First-principles data

formula	space group	system	theory	remark	result	observed
Al$_{2}$NP	No. 187	-	optB88-vdW	-	theoretical direct gap E$_{g}$,dir 0.727 eV	-
rubidium lanthanum tin oxide RbLaSn$_{2}$O$_{6}$	No. 123	-	MACE-MPA-0 (machine-learned potential)	-	ΔH$_{f}$ -2.25 eV atom⁻¹	-
tin tungsten oxide SnWO$_{5}$	No. 26	-1% strain applied along the [001] axis	DFT (r2SCAN)	without LO-TO splitting	highest Γ-point phonon frequency 1037 cm^-1	-
tetragonal InTe$_{2}$Tl	-	+3% [100]/[001] shear strain	DFT (PBE)	-	theoretical E$_{g}$ 0.58 eV	unstrained InTe2Tl (I4/mcm): band gap = 0.86 eV (indirect)
yttrium scandium aluminum oxide YScAl$_{2}$O$_{6}$	No. 164	-	DFT (LDA)	-	hole effective mass (harmonic mean over directions) 1.171 m0	-
strontium silicide SrSi$_{2}$	No. 62	-	optB88-vdW	-	hole effective mass (harmonic mean over directions) 0.315 m0	SrSi2 (P4132): hole mass = 0.171 m_e (single crystal, Shubnikov-de Haas)
lanthanum palladium phosphide LaPd$_{2}$P$_{2}$	No. 139	-	rVV10	-	V/N 18.3 Å^3/atom	-
CuAu-type In$_{0.5}$Ga$_{0.5}$As	-	-0.75% (001) biaxial strain	revPBE	-	V/N 27.0 Å^3/atom	-
AsBrCdHg	No. 160	fixed CdHgAsCl cell	DFT (PBE)	-	average nearest-neighbor distance ⟨d$_{NN}$⟩ 2.654 Å; ⟨d$_{NN}$⟩ (Br site, 4-fold coordination) 2.976 Å	-
lithium manganese titanium fluoride LiMnTiF$_{6}$	No. 150	-	DFT (r2SCAN)	-	total magnetic moment per atom 0.45 μ_B/atom	-
As$_{4}$CdSY$_{4}$	No. 160	+2% strain applied along the [0001] axis	DFT (PBE)	-	lattice parameter a 4.481 Å; lattice constant c 56.39 Å; mass per unit volume 4.064 g/cm³; average nearest-neighbor distance ⟨d$_{NN}$⟩ 2.723 Å; shortest Cd nearest-neighbour distance 2.623 Å; distance from cadmium to the furthest atom in its first coordination sphere 2.748 Å	-
Ag$_{6}$Cl$_{5}$I	No. 65	-	PET-OMat-S (machine-learned potential)	without LO-TO splitting	highest Γ-point phonon frequency 176 cm^-1	-